Simulation summary

- quadruple perovskite Fe4Cu3CaO12 in Im-3: r²SCAN+U site moments (Cu) 0.09 μB
- RbLiHgS2 in I-4m2: r²SCAN+rVV10 nearest neighbours (Hg–S) 2.56 Å, nearest neighbours (Li–S) 2.56 Å, nearest neighbours (Rb–S) 3.52 Å
- Na2NdBiTe4 (sodium neodymium bismuth telluride) in P2/m: HSE06 (remark: 4f levels left out) calculated least direct gap 2.06 eV, calculated band gap with spin-orbit coupling 1.27 eV, calculated least direct gap with spin-orbit coupling 1.45 eV
- C15H13Cl2N5Zn in C2/c: r²SCAN+rVV10 nearest neighbours (N–H) 1.02 Å, nearest neighbours (C–H) 1.08 Å, nearest neighbours (C–N) 1.34 Å, nearest neighbours (Zn–N) 2.08 Å, nearest neighbours (H–Cl) 2.21 Å
- ordered Rb1.5K0.5TlH3 in P-3m1: r²SCAN nearest neighbours (Tl–H) 2.03 Å, nearest neighbours (K–H) 2.60 Å, nearest neighbours (Rb–H) 3.13 Å
- Tl2SrSnO6 (thallium strontium tin oxide) in R3: r²SCAN hole mass (in the ab plane) 8.1 m_e, hole mass (along c) 8.4 m_e
- Hf-Ti-Ni compound HfTi2Ni2 in P4/mbm: r²SCAN resistivity times mean free path along worst axis 22.4 ×10⁻¹⁶ Ω m²
- Sr-Pd-Au compound Sr2PdAu3 in Pmm2: r²SCAN bulk modulus 60 GPa
- Cr2Ni9Ge in P4/mmm: r²SCAN interband ε2 (3 eV) 16, interband ε2 (5 eV) 6.2
- BaYNb6Cl18 (barium yttrium niobium chloride) in R3: r²SCAN nearest neighbours (Nb–Cl) 2.44 Å, nearest neighbours (Y–Cl) 2.61 Å, nearest neighbours (Ba–Cl) 3.36 Å
- CdBaPoO in P6_3mc: r²SCAN+rVV10 nearest neighbours (Cd–O) 2.12 Å, nearest neighbours (Ba–O) 2.64 Å, nearest neighbours (Cd–Po) 2.88 Å
- C17H16N2O4 in P-1: r²SCAN+rVV10 electron density of states mass 6.9 m_e, effective density of conduction states at 300 K 4.5e+20 per cm³, distance to the next conduction band 0.14 eV, hole mass 12 m_e, hole density of states mass 11 m_e, effective density of valence states at 300 K 9.2e+20 per cm³
- NiSnF6·6H2O in R-3: r²SCAN+U+rVV10 volume 10 Å³/atom
- hexagonal antiperovskite BiBa3N: GW (G0W0 from r²SCAN) calculated band gap 1.4 eV
- La-Pd-In compound LaPdIn in P-62m: r²SCAN (remark: metallic, and in good metals electrons carry most of the heat) bulk over shear modulus 3.35, longitudinal sound speed 3.68 km/s, transverse sound speed 1.70 km/s, mean sound speed 1.92 km/s, Debye temperature 197 K, minimum lattice thermal conductivity 0.47 W/(m K) [observed: Debye temperature 195 K (hexagonal ZrNiAl-type, ceramic, calorimetric, low-temperature specific heat)]
- Ti-Pt-Ga compound Ti4Pt2Ga5 in P2/m: r²SCAN resistivity times mean free path along worst axis 44.7 ×10⁻¹⁶ Ω m²